First-principles data

At the DFT (r2SCAN) level, rhombohedral Ca2Au9Zn8 in R-3m shows an energy of formation of -0.35 eV/atom.
At the r2SCAN+rVV10 level, orthorhombic CsZr2Se6 in Immm shows a density of 5.49 g/cm³, an energy above competing phases of -6 meV/atom, a cohesive energy of 4.60 eV/atom and a states at Fermi level of 0.08 per eV per atom.
According to DFT (PBE), VSe2 in P-3m1 has an energy of formation of -0.70 eV/atom.
When BiCoO3 (tetragonal perovskite, P4mm) is measured, the band gap is 1.7 eV (powder, soft X-ray emission and absorption). At the hybrid DFT (HSE06) level, orthorhombic BiCoO3 (bismuth cobaltite) in Pcca shows a band gap by HSE06 of 2.20 eV.
At the DFT (r2SCAN) level, Heusler Co2TiSi shows a lead of parallel spins with both orders on one structure of 154.2 meV per magnetic atom, a change of the lead of parallel spins for each 1% more volume of 0.07 meV per magnetic atom, an excess volume of parallel spins over the opposed order of 0.02 % and a size of the moments with parallel spins over that in the opposed order of 1.13.
At the DFT (r2SCAN) level, monoclinic Hf2GeO6 in C2/c shows a calculated least direct gap of 4.77 eV.
According to DFT (r2SCAN), orthorhombic Li5Sn in Cmcm has a density of 2.37 g/cm³, an energy above competing phases of 19 meV/atom, a cohesive energy of 2.18 eV/atom and a states at Fermi level of 0.33 per eV per atom.
At the the Wannier-Mott model (on r2SCAN's masses and permittivity) level, tetragonal Ga4AlAs5 in I-4 shows a binding energy of the exciton by the Wannier-Mott model of 0.006 eV and a radius of the exciton by the Wannier-Mott model of 117.7 Å.
At the DFT (r2SCAN) level, orthorhombic K2O3(ClO4) in Pmn2_1 (species: O2, start: crystal) (remark: the crystal is unstable) shows an energy to give off O2 of -0.17 eV per molecule.
At the DFT (PBE) level, hexagonal TiC2 (titanium dicarbide) in P6/mmm shows a density of 5.01 g/cm³, an energy above competing phases of 1115 meV/atom, a cohesive energy of 6.44 eV/atom and a states at Fermi level of 0.31 per eV per atom.
At the DFT (PBE) level, hexagonal Li3Mg2Ga in P6_3/mmc shows a net moment of 0.00 μB/atom.
According to r2SCAN+rVV10, orthorhombic Rb6AuBiTe in Imm2 has a net moment of 0.00 μB/atom.